| Crystal | Symmetry | Case | Functional | Result | measured |
|---|---|---|---|---|---|
| B1 cesium iodide | - | - | HSE06 | calculated energy gap 4.9 eV | CsI (B2 (CsCl-type), Pm-3m): band gap 6.3 eV |
| AlB2-type YB2 | P6/mmm | - | r2SCAN | cell volume per atom 12 Å3/atom | volume 11.98 Å³/atom (diffraction) |
| Ni2MnGeO6 | R3 | - | PET-OMat, quasi-harmonic to first order (on a structure that the potential relaxed and DFT didn't) | mean linear thermal expansivity at 300 K calculated with a machine-learned force field (MLFF) 7.6 ×10⁻⁶ K⁻¹; linear thermal expansivity α averaged over 300–1000 K with a machine-learned force field 9.4 ×10⁻⁶ K⁻¹; Grüneisen γ (300 K, ML potential) 1.23; axial thermal expansivity along a at T = 300 K using a machine-learned force field 9.4 ×10⁻⁶ K⁻¹; αb (300 K, MLIP) 9.4 ×10⁻⁶ K⁻¹; linear thermal expansion coefficient αc at 300 K calculated with a machine learning interatomic potential 4.1 ×10⁻⁶ K⁻¹ | - |
| ZrSn2S6 | P2_1/m, #11 | - | r2SCAN | electronic contribution to the dielectric constant 6.64; minimum optical vibrational frequency 25 cm^-1; highest optical phonon frequency for q → 0 including the nonanalytic term 354 cm^-1; maximum principal refractive index n_max 2.81; largest principal component of the Born dynamical charge on zirconium 6.95 e | - |
| BaThS3 | Cmcm, #63 | - | HSE06 | calculated energy gap 2.8 eV | - |
| AgAu3Se2 | R-3m, #166 | - | r2SCAN+rVV10 | ρ 9.93 g cm⁻³; decomposition energy (negative if stable) 105 meV per atom; E_coh 3.32 eV atom⁻¹ | - |
| Hf2ZrN | P6_3/mmc, #194 | - | phonons alone in PBEsol, at 300 K | electronic mean free path ℓ at T = 300 K 1.4 nm | - |
| PbBeGeO4 | R3, #146 | - | r2SCAN, of the electrons alone, at long wavelengths | refractive index n 1.917; optical birefringence 0.007 | - |
| ScGa2Al3 | P4/mmm, #123 | wavelength: 633, thickness: 10 | PBEsol | CIE 1976 colour parameter b* -2; CIE 1976 a,b chroma 2; solar absorption efficiency of a flat surface 24 %; visible light transmittance of a film 10 nm thick 10 %; spectral width of the hyperbolic region 0.00 eV; polarization contrast in reflectance at 633 nm 3 points | - |
| Th2Si(P2O7)3 | P-1, #2 | - | PBEsol | electronic contribution to the dielectric constant 2.79; lowest zone-center optical phonon frequency 58 cm^-1; highest optical phonon frequency for q → 0 including the nonanalytic term 1239 cm^-1 | - |
| LiAl(CN2)2 | Pnnm, #58 | - | r2SCAN | electronic contribution to the dielectric constant 3.49 | - |
| Ca2Bi | I4/mmm | - | r2SCAN | E_f -0.9 eV atom⁻¹ | - |